With r²SCAN+rVV10, we obtain for cubic Rb2PbSnBr6 (space group Fm-3m) a highest hole effective mass in any crystal direction of 0.11 m_e, an energy separation to the next band at the valence band maximum of 2.55 eV, a minimum CB to CB+1 separation ΔE_min around the CBM of 0.00 eV, a closest approach in energy of the top valence band to the next lower band around the VBM of 2.45 eV, an absolute CBM offset between spin channels of 0.00 eV and an energy separation between the VBM and the opposite-spin valence band edge of 0.00 eV.
Calculations on ScSeI (space group Pmmn) with HSE06 yield a calculated minimum direct energy gap of 2.21 eV.
With PBEsol, we obtain for monoclinic LaBiNb2O8 (space group C2) a minimum principal piezoelectric strain coefficient for a field along the polar axis of -16.7 pC/N, a k²_max (thickness-shear mode) of 13.8 %, a maximum e31,f of 2.03 C/m2 and a highest thin-film figure of merit for energy harvesting (e31,f²/ε) of 13.3 GPa.
With isotropic Eliashberg theory in PBEsol, we obtain for orthorhombic MgGa (space group Cmcm) a superconducting transition temperature from isotropic Eliashberg theory of 0.3 K.
With r2SCAN, we obtain for cubic LaLuMg2 (space group Fm-3m) a net magnetic moment μ of 0.00 Bohr magnetons per atom.
Calculations on GaPN2 (space group P21) with r²SCAN's bands fitted to HSE06's (with spin-orbit coupling) yield a band gap used in the calculation (HSE06 with spin-orbit coupling) of 2.90 eV.
Experiment gives TiSi2 (Fddd) a volume of 14.14 Å³/atom (diffraction). With r2SCAN, we obtain for C40 TiSi2 (space group P6222) a cell volume per atom of 14.0 Å3/atom.
When RbAu (CsCl type, Pm-3m) is measured, the density is 6.78 g/cm³. Calculations on tetragonal RbAu (space group I41/amd) with r2SCAN yield a mass density of 6.49 g/cm3 and a cohesive energy Ec of 2.41 eV per atom.
Calculations on pyrite-type ZnS2 with r²SCAN+rVV10 yield a net magnetic moment μ of 0.00 Bohr magnetons per atom.
With HSE06, we obtain for tetragonal Cu2GaAlTe4 (space group I-4) a net magnetic moment μ of 0.00 Bohr magnetons per atom.
Calculations on hexagonal Hf2TaAuB4 (space group P-6m2) with r2SCAN yield a net magnetic moment μ of 0.00 Bohr magnetons per atom.
As measured, TaOs (phase not stated) has a band gap of 0 eV (a metal, no gap). With r2SCAN, we obtain for orthorhombic TaOs (space group Cmmm) a calculated VBM–CBM gap of 0.00 eV.
With r²SCAN, averaged at 300 K, we obtain for monoclinic TlPb2Nb3O10 (space group C2/m) an average hole effective mass of 3.98 m_e.
With r²SCAN+rVV10, we obtain for monoclinic PdAs2 (space group C2/c) a low-frequency dielectric constant of 25.3.
Calculations on rhombohedral Mo2NH (space group R-3m) with PBEsol with the coupling to phonons yield an electronic heat capacity coefficient γel of 6.94 mJ/(mol K²).
With r²SCAN with the coupling to phonons, we obtain for cubic Ca2RhH6 (space group Fm-3m) a linear specific heat coefficient at the r2SCAN level of 4.07 mJ/(mol K²).
Calculations on tetragonal Ti4Nb2O7 (space group I4/mmm) with r2SCAN yield a net magnetic moment μ of 0.00 Bohr magnetons per atom.
Calculations on monoclinic Ag5Hg4P8Cl5 (space group C2/m) with r²SCAN+rVV10 yield a mass density of 6.11 g/cm3, an E_compound − E_competing phases of -19 meV/atom and a cohesive energy Ec of 2.83 eV per atom.
In the lab, SrBr2 (P4/n) shows a volume of 32.22 Å³/atom (diffraction). Calculations on β-SrBr2 with r2SCAN yield a cell volume per atom of 33.8 Å3/atom.
Calculations on CsBrCl4 (space group P-1) with r²SCAN+rVV10 with independent particles and HSE06's gap, where absorption reaches 1 per μm (remark: by direct transitions alone, 0.11 eV above the indirect gap) yield a photon energy at which the absorption coefficient reaches 1 μm⁻¹ of 3.75 eV.
With r2SCAN, we obtain for cubic Li2PtSn (space group F-43m) a solar absorptance αs (flat surface) of 22 %, a −ε′/ε″ (633 nm) of 4.20, a R(633 nm) of 88 %, a luminous transmittance in daylight (10 nm film) of 67 %, an absolute reflectance anisotropy between polarizations at 633 nm of 0 points and a second-highest principal plasma energy divided by the highest of 1.
With an independent-particle absorption spectrum (r²SCAN+rVV10, shifted to HSE06's gap), we obtain for orthorhombic Cs2BeGeSe4 (space group Fddd) (gap: HSE06, wavelength: 345, thickness: 500) a calculated offset of the absorption edge above Eg of 0.32 eV, a refractive index at 345 nm of 2.47 and a refractive-index anisotropy at 345 nm of 0.317.
With PBEsol, harmonic, we obtain for hexagonal ErIrSn (space group P-62m) an ω_max (PBEsol phonons) of 200 cm⁻¹, a PBEsol frequency of the most unstable phonon mode (negative, or 0 if no mode is unstable) of 0 cm⁻¹, a minimum PBEsol ω_opt at Γ (< 0 if imaginary) of 84 cm⁻¹, a phonon band centre of the Sn sublattice (DFT-PBEsol) of 143 cm⁻¹, a PBEsol rms displacement of Sn along one axis at 298 K of 0.073 angstrom and a PBEsol rms displacement of Sn along one axis at 0 K of 0.0338 angstrom.
With r2SCAN, we obtain for rhombohedral Ti3InH (space group R-3m) a formation enthalpy of -0.31 eV per atom.
When Zr2CS (P63/mmc) is measured, the volume is 15.12 Å³/atom (diffraction). With PBEsol, at 300 K with vibrations, we obtain for Zr2CS MAX phase a PBEsol volume at room temperature including vibrational effects of 15.15 Å3/atom.
With vdW-DF-cx, we obtain for rhombohedral Tl4(OH)Cl3 (space group R3) a calculated VBM–CBM gap of 2.23 eV.
Calculations on monoclinic CsAg3Te2 (space group C2/m) with HSE06 yield a calculated minimum direct energy gap of 1.10 eV.
Calculations on hexagonal Sc2MoB6 (space group P6/mmm) with PBEsol yield a cell volume per atom of 9.1 Å3/atom.
Calculations on rhombohedral MgIn2Se4 (space group R-3m) with rev-vdW-DF2 yield a net magnetic moment μ of 0.00 Bohr magnetons per atom.
Calculations on monoclinic KTeO2F (space group Cc) with r2SCAN yield a net magnetic moment μ of 0.00 Bohr magnetons per atom.
Calculations on Ta2O4IBr (space group Amm2) with r²SCAN+rVV10 yield a low-frequency dielectric constant of 50.4.
With r²SCAN, from the Fermi surface, we obtain for tetragonal LaPdBi2 (space group P4/nmm) a mean plasma frequency of 3.96 eV.